crystal  symmetry  case  functional  remark  result  measured
cubic BeZrF6  Fm-3m, #225  -  DFT-r2SCAN  -  magnetic moment per atom 0.00 μB per atom  -
NH4ICl2  P-421m  -  r2SCAN+D4  -  average volume per atom 18.5 Å^3/atom  -
tetragonal In2SbTe2  I4/mmm, #139  -  r2SCAN, from the optical spectrum  -  Drude plasma frequency 6.01 eV  -
orthorhombic NaGaSn2  C2221, #20  -  r2SCAN+rVV10  -  average volume per atom 26.5 Å^3/atom  -
orthorhombic thallium(I) thiocyanate  Pbcm, #57  -  DFT-r2SCAN  -  optical permittivity ε_opt 4.43; lowest zone-centre optical mode frequency 24 cm-1; highest phonon frequency at Γ with the non-analytical term correction 2081 cm-1  -
zinc-blende Ge0.5Si0.5  -  -  r2SCAN+rVV10  -  maximum eigenvalue of the hole effective-mass tensor 0.25 m_0; splitting between the top two valence bands at the VBM 0.00 eV; smallest vertical gap to the next band up among states near the conduction band edge 0.31 eV; minimum VB1–VB2 splitting over states near the VBM 0.00 eV; n-type Fermi surface complexity factor Nv*K* 8.5  -
hexagonal Sr2UN6  P63/mmc, #194  temperature: 300  Boltzmann equation in PET-OMat, on a structure that the potential relaxed and DFT didn't  -  mode-averaged relative phonon linewidth ⟨Γ/ω⟩ (MLFF + BTE, 300 K) 23.6 %  -
hexagonal Hf6AlPb2  P-62m, #189  -  r2SCAN+rVV10  -  calculated density 12.80 g cm⁻³; formation energy ΔEcp relative to the most competing phases 10 meV atom⁻¹; E_coh 5.80 eV atom⁻¹; density of states at the Fermi energy 0.48 per eV per atom  -
rhombohedral Tl2SrSe2  R-3m, #166  -  DD-r2SCANH with spin-orbit coupling  -  computed energy band gap 1.96 eV  -
TlFeSe2  C2/m  -  DFT-r2SCAN  -  conduction-band effective mass 4.08 m_0  -
trigonal Cs2LiCoBr6  P-3m1, #164  -  r2SCAN+rVV10  -  computed energy band gap 1.61 eV  -
monoclinic indium(III) bromide  C2/m, #12  gap: G0W0, wavelength: 230, thickness: 500  r2SCAN+rVV10 with independent particles and G0W0's gap, where absorption reaches 1 per μm  by direct transitions alone, 0.13 eV above the indirect gap  threshold energy hν for an absorption coefficient of 1 per micron 4.74 eV  -
orthorhombic KY2CuS4  Cmcm, #63  -  DFT-HSE06  -  average volume per atom 22.9 Å^3/atom  volume 22.50 Å³/atom (diffraction)
Li6Ba2Au  P4mm  -  r2SCAN+rVV10  -  formation energy ΔEcp relative to the most competing phases 40 meV atom⁻¹  -
MgSbAs  I212121  -  r2SCAN+rVV10  -  calculated density 4.56 g cm⁻³; formation energy ΔEcp relative to the most competing phases 110 meV atom⁻¹; E_coh 2.89 eV atom⁻¹  -
hexagonal CsSb4O6Cl  P6/mmm, #191  -  rev-vdW-DF2  -  magnetic moment per atom 0.00 μB per atom  -